Computed values

According to GGA-PBE, a neutral native Bi interstitial in zinc-blende GaBi (32-atom supercell, Ga-rich conditions) has a defect formation enthalpy ΔH$_f$ of 1.65 eV.

According to GGA-PBEsol, hexagonal LaRu$_3$GeSi (P$\bar{6}$c2) has a ΔH$_f$ of -0.54 eV atom⁻¹.

According to GGA-PBE, the (110) chalcopyrite CdGeAs$_2$ surface (8.4 Å thick film) (remark: doubtful: it includes the strain energy of another functional's geometry) has an E$_{surf}$ of 0.48 J m⁻².

According to DFT-LDA, the (010) orthorhombic Ca$_2$ZnSn surface (Amm2) (6.5 Å thick film) has a near-Fermi-level density of states (DOS, window half-width ≈ 0.2 eV) of 0.513 states/eV per atom.

According to DFT-LDA, monoclinic HfS$_3$ (P2$_1$/m) has a CBM effective mass of 0.63 m₀.

According to rev-vdW-DF2, a two-dimensional structure of orthorhombic GeS (Pnma) (3L) has a calculated lowest direct band-gap energy E$_{dir}$ of 1.358 eV. Experiment gives bulk GeS (Pnma) a smallest direct gap of 1.6 eV (single crystal, room-temperature absorption).

According to HSE, a neutral vacancy on the C sublattice (next to 4 Ge) in trigonal GeSiC$_2$ (P3m1) (calculated in a cell of 32 atoms) has a calculated maximum gap around the Fermi energy of 0.607 eV and a calculated HOMO-LUMO gap of 0.000 eV.

At the GGA-PBEsol level, orthorhombic Mo$_3$Fe$_2$CoB$_3$ (Amm2) shows an average distance d$_{avg}$ from Co to the 12 nearest atoms of 2.420 Å.